Formula & Space group & Method & Bulk modulus [GPa] & experimental value \\
\hline
monoclinic Y$_{2}$O$_{3}$ & C2/m & r²SCAN & 154 & bulk modulus 159 GPa (powder, pressure-volume equation of state) \\
Pt$_{4}$Ag$_{7}$ intermetallic & Cm & PBEsol & 169 & - \\
molybdenum nitride (Mo$_{3}$N$_{2}$) & C2/m & r²SCAN & 337 & - \\
Mg$_{4}$GeN$_{4}$ & P$\bar{1}$ & r²SCAN & 136 & - \\
Cu3Au-type MnPd$_{3}$ & - & r²SCAN & 162 & - \\
Sc2CoGe2 & C2/m & r²SCAN & 111 & - \\
calcium titanium tin oxide (CaTi$_{2}$SnO$_{6}$) & Pmc2$_{1}$ & r2SCAN+rVV10 & 132 & - \\
bixbyite In$_{2}$O$_{3}$ & Ia$\bar{3}$ & r2SCAN+rVV10 & 174 & bulk modulus 194.24 GPa (cubic) \\
titanium vanadium oxide (Ti$_{2}$VO$_{5}$) & Cmcm & r²SCAN & 191 & - \\
Li5Sn2 & R-3m & r2SCAN+rVV10 & 32 & - \\
lithium palladium hydride (Li$_{2}$PdH$_{2}$) & I4/mmm & r²SCAN & 48 & - \\
lead titanium oxide (PbTi$_{2}$O$_{6}$) & Pbcn & r²SCAN & 187 & - \\
RbH$_{3}$P$_{2}$O$_{6}$ & P$\bar{1}$ & r2SCAN+rVV10 & 25 & - \\
B20 MnSi & P2$_{1}$3 & r²SCAN & 189 & bulk modulus 167 GPa (X-ray diffraction in a diamond anvil cell) \\
ruthenium molybdenum selenide (RuMo$_{2}$Se$_{4}$) & P$\bar{1}$ & r²SCAN & 48 & - \\
zinc iridium fluoride (ZnIrF$_{6}$) & R$\bar{3}$ & r²SCAN & 39 & - \\
lanthanum aluminum telluride (La$_{3}$AlTe$_{6}$) & Cmc2$_{1}$ & r2SCAN+rVV10 & 40 & - \\
BaSeO4 & Pnma & r2SCAN+rVV10 & 56 & - \\
DyCo3Si2 & Imma & r²SCAN & 185 & - \\
γ-Ge3N4 & Fd-3m & r2SCAN+rVV10 & 252 & bulk modulus 296 GPa (γ) \\
B2 ScCu & - & r²SCAN & 96 & - \\
Bi3AsSe3 & R3m & r²SCAN & 30 & - \\
TlAsO$_{4}$ & I4$_{1}$/a & r2SCAN+rVV10 & 140 & - \\
Cu2SiTe2Se & Imm2 & r2SCAN+rVV10 & 65 & - \\
Sr$_{6}$Y$_{3}$Cu$_{8}$FeO$_{22}$ & P2/m & r2SCAN+U & 141 & - \\
Ti$_{4}$Co$_{25}$ intermetallic & I$\bar{4}$3m & r²SCAN & 203 & - \\
Ho3Y & P63/mmc & PBEsol & 43 & - \\
Eu2SiO4 & P21/c & r²SCAN & 96 & - \\
Fe7Ti5O18 & P1 & r2SCAN+U+rVV10 & 193 & - \\
magnesium manganese chloride (MgMnCl$_{4}$) & R$\bar{3}$m & r2SCAN+U+rVV10 & 24 & - \\
silver aluminum tin sulfide (AgAlSnS$_{4}$) & Imma & r2SCAN+rVV10 & 82 & - \\
Cu2ZnGeTe2S2 & C2 & r2SCAN+rVV10 & 70 & - \\